At the LC-ωPBE level, 2H-germanium (remark: doubtful) shows a calculated widest gap near the Fermi level of 4.397 eV and a calculated gap between filled and empty levels of 4.397 eV.

According to HSE06 hybrid DFT, indium niobate in P2/c has a calculated widest gap near the Fermi level of 4.867 eV and a calculated gap between filled and empty levels of 4.867 eV.

At the r2SCAN meta-GGA level, the neutral oxygen vacancy (VO) in RbMnO₆I in P312 (supercell of 27 atoms) shows a calculated widest gap near the Fermi level of 1.148 eV and a calculated gap between filled and empty levels of 1.148 eV.

At the HSE06 hybrid DFT level, neutral antisite magnesium on the calcium sublattice (MgCa) (site 2 of 2) in calcium magnesium oxide Ca₃MgO₄ in P4/mmm (supercell of 32 atoms) shows a calculated widest gap near the Fermi level of 5.337 eV and a calculated gap between filled and empty levels of 5.337 eV.

At the mTASK level, MgZn₃Si₂O₈ in C2 shows a calculated widest gap near the Fermi level of 5.223 eV and a calculated gap between filled and empty levels of 5.223 eV.

At the HSE06 hybrid DFT level, the magnesium titanium tantalum oxide MgTiTa₂O₈ in C2 shows a calculated widest gap near the Fermi level of 4.580 eV and a calculated gap between filled and empty levels of 4.580 eV.

According to r2SCAN+D3(BJ), the neutral copper vacancy (VCu) in Cu₂PtC₆N₈H₆ in P-3m1 (supercell of 69 atoms) has a calculated widest gap near the Fermi level of 2.605 eV and a calculated gap between filled and empty levels of 0.000 eV.

Measurements on undoped BaZrO3 (perovskite, Pm-3m) find a band gap of 5.0 eV (powder, optical spectroscopy). At the HSE06 hybrid DFT level, antimony at the zirconium position (SbZr) in barium zirconate in R-3c (1/6 substitution) shows a calculated widest gap near the Fermi level of 3.052 eV, a calculated gap between filled and empty levels of 1.149 eV, a net spin moment of the cell of 1 μB and a largest spin moment on one atom of 0.358 μB.

According to WC, bismuth at the germanium position (BiGe) in calcium metagermanate perovskite in Pnma (1/8 substitution) has a calculated widest gap near the Fermi level of 1.484 eV and a calculated gap between filled and empty levels of 0.071 eV.

According to vdW-DF3-opt1, germanium at the indium position (GeIn) in magnesium indium gallium oxide MgInGaO₄ in Imma (1/4 substitution) has a calculated widest gap near the Fermi level of 1.707 eV and a calculated gap between filled and empty levels of 0.000 eV.

According to DFT (PBEsol), lead at the germanium position (PbGe) (6-fold site) in aluminum germanide Al₆Ge₅ in R-3c (1/20 substitution) has a calculated widest gap near the Fermi level of 0.222 eV and a calculated gap between filled and empty levels of 0.222 eV.

At the HSE06 hybrid DFT level, silver at the strontium position (AgSr) in strontium metasilicate in Pm-3m (1/8 substitution) shows a calculated widest gap near the Fermi level of 4.513 eV and a calculated gap between filled and empty levels of 0.000 eV.